BaTeO3 (P21/c): calculated and measured properties

Band gap: experiment: 4.2 eV (powder, diffuse reflectance) | calculated: r2SCAN+rVV10 4.22 eV; DFT-r2SCAN 4.29 eV; DFT-HSE06 5.08 eV
Direct gap: experiment: 4.3 eV (smallest direct gap, powder, diffuse reflectance) | calculated: r2SCAN+rVV10 4.23 eV; DFT-HSE06 5.08 eV; DFT-r2SCAN 4.32 eV
Highest zone-center phonon (calculated without LO-TO splitting): experiment: 728 cm⁻¹ (powder, ATR infrared) | calculated: DFT-r2SCAN 765 cm⁻¹